LiCu$_{2}$ (#164); PBEsol; bulk modulus: 92 GPa
Ti2CSi (R-3m); PET-OMat-S (machine-learned potential); formation energy: -0.74 eV per atom
ordered Mg$_{0.5}$Zn$_{0.5}$O (#31), -0.8% (001) biaxial strain; rigid-ion Morse (force field); energy relative to the unstrained cell: 0.739 meV/atom; mean in-plane stress, positive in tension: -1.275 GPa
Na$_{2}$TaNbO$_{6}$ (#146), -1% (0001) biaxial strain; PBEsol; volume: 11.7 Å³ per atom
Au4AgIn2Sn (Pmm2); PBE; volume: 21.3 Å³ per atom
RbKMg$_{2}$F$_{6}$ (#123), (001)-plane biaxial strain: -2.4%, cell clamped out of plane; PBEsol; energy relative to the unstrained cell: 10.41 meV/atom; mean in-plane stress, positive in tension: -5.007 GPa
ScInO$_{3}$ (#161), -1% (0001) biaxial strain; PBEsol; strain normal to the (0001) plane: 1.049 %
InB5P6 (Amm2); optB88-vdW; volume: 18.3 Å³ per atom
L12 LaSn$_{3}$; PBEsol (remark: doubtful); density of states within about 0.2 eV of the Fermi level: 0.583 states/eV per atom; mean Fermi velocity: 6.288 10⁵ m/s
TiNb$_{2}$N$_{3}$ (#164); PBEsol; density of states within about 0.2 eV of the Fermi level: 0.426 states/eV per atom
spinel Y$_{2}$CdS$_{4}$, +3% (001) biaxial strain; PBEsol; electron effective mass: 0.22 electron masses
Tl (#194), under 4.5 GPa; r²SCAN; volume: 27.1 Å³ per atom; vs experimental value: Tl (P63/mmc) at ambient pressure: volume = 28.57 Å³/atom (297 K, diffraction)
rutile HfO$_{2}$, under 9 GPa; PBEsol; volume: 12.0 Å³ per atom; vs experimental value: HfO2 (P21/c) at ambient pressure: volume = 11.53 Å³/atom (diffraction)
GeSi3O8 (P3), -1.6% uniaxial strain along [0001]; PBE+D3(BJ); theoretical smallest direct gap: 4.762 eV
GeSb$_{2}$Te$_{4}$ (#160); rev-vdW-DF2; density: 6.287 g/cm³; mean distance to the nearest neighbour: 2.992 Å; lattice constant a: 4.281 Å; lattice constant c: 41.27 Å; shortest distance from Ge to another atom: 2.851 Å; vs experimental value: GeSb2Te4 (stable, layered, R-3m): density = 6.467 g/cm³ (calculated from lattice parameters)
NaGe$_{5}$ (#113), uniaxial [110] strain of -2%; r2SCAN+rVV10; density of states within about 0.4 eV of the Fermi level: 0.177 states/eV per atom